{"compound": "Li2O", "space_group": "Fm-3m", "system": "+1.5% shear strain between [001] and [110]", "method": "HSE06", "calculated band gap [eV]": 6.63, "observed": "unstrained Li2O (Fm-3m): band gap 8.0 eV"}
{"compound": "thallium antimony telluride", "space_group": "R-3m, No. 166", "method": "PET-OMAD-S (machine-learned potential)", "bulk modulus B0 [GPa]": 34}
{"compound": "MgHgS2", "space_group": "P-4m2", "method": "HSEsol", "calculated direct band gap [eV]": 2.053}
{"compound": "hafnium trialuminide", "space_group": "Fmmm, No. 69", "method": "PBE", "electronic DOS in a window of about ±0.4 eV centered on the Fermi energy [states/eV per atom]": 0.335}
{"compound": "Ni3Hf2S2", "space_group": "R-3m, No. 166", "method": "r²SCAN", "V/N [Å3/atom]": 14.6}
{"compound": "HfZr3Al2C2", "space_group": "P3m1, No. 156", "method": "r²SCAN", "stiffness matrix element C33 [GPa]": 248.7, "stiffness matrix element C44 [GPa]": 100.3, "isotropic Poisson ratio (VRH)": 0.195, "polycrystalline longitudinal sound velocity [km s⁻¹]": 6.507, "speed of sound (shear waves, polycrystal) [km s⁻¹]": 4.007, "θD^el [K]": 510.1}
{"compound": "B2 RuAl", "space_group": "Pm-3m", "method": "r²SCAN", "V/N [Å3/atom]": 13.4, "observed": "volume 13.39 Å³/atom (diffraction)"}
{"compound": "cubic rhenium trioxide", "space_group": "Pm-3m, No. 221", "system": "-3% biaxial strain parallel to (111)", "method": "r²SCAN", "remark": "doubtful", "electronic DOS in a window of about ±0.2 eV centered on the Fermi energy [states/eV per atom]": 0.206}
{"compound": "NiRhAl2", "space_group": "P4/mmm, No. 123", "method": "BLYP", "basal-plane resistivity scaling figure of merit (ρ0λ) [10⁻¹⁶ Ω m²]": 12.17, "ρ0λ along c [10⁻¹⁶ Ω m²]": 9.574}
{"compound": "AgCu2Sb", "space_group": "P-6m2, No. 187", "method": "PET-OMat-S (machine-learned potential)", "V/N [Å3/atom]": 18.2}
{"compound": "inverse perovskite Sc3InN", "method": "CHGNet 0.3.0 (machine-learned potential)", "V/N [Å3/atom]": 17.9, "observed": "volume 17.60 Å³/atom (diffraction)"}
{"compound": "KNa3F4", "space_group": "Pm-3m, No. 221", "method": "PBE", "VRH shear modulus G [GPa]": 23.78, "aggregate Young's modulus Y (VRH) [GPa]": 59.32, "maximum phonon frequency at Γ (simulation cell) [cm^-1]": 344.1, "ΔE_mix vs. Fm-3m NaF and Fm-3m KF [meV per atom]": 70.23, "isotropic Poisson ratio (VRH)": 0.247, "polycrystalline longitudinal sound velocity [km s⁻¹]": 5.304}
{"compound": "cubic perovskite potassium tantalate", "method": "r²SCAN", "V/N [Å3/atom]": 12.8, "observed": "volume 12.69 Å³/atom (298 K, diffraction)"}
{"compound": "zinc silicon nitride", "space_group": "R-3m, No. 166", "system": "+0.8% biaxial strain parallel to (0001)", "method": "LDA", "conduction-band effective mass [mₑ]": 0.43}
{"compound": "rock-salt strontium selenide", "space_group": "Fm-3m, No. 225", "method": "LDA", "remark": "without LO-TO splitting", "highest-frequency Γ mode without LO–TO splitting [cm^-1]": 143, "observed": "zone-centre TO phonon 141 cm⁻¹"}
{"compound": "KI", "space_group": "Fm-3m", "system": "at 1 GPa", "method": "PBEsol", "VRH shear modulus G [GPa]": 6.95, "aggregate Young's modulus Y (VRH) [GPa]": 18.34, "stiffness matrix element C11 [GPa]": 41.98, "stiffness matrix element C12 [GPa]": 4.49, "stiffness matrix element C44 [GPa]": 3.04, "observed": "KI (Fm-3m) at ambient pressure: Young's modulus 14 GPa, C11 26.7 GPa (single crystal, 293 K, ultrasonic); KI (cubic, Fm-3m) at ambient pressure: C12 4.5 GPa (single crystal, 300 K), C44 3.64 GPa (single crystal, 300 K); KI (rock salt, Fm-3m) at ambient pressure: shear modulus 6.01 GPa (single crystal, 298 K, Hill average of single-crystal constants, ultrasonic pulse)"}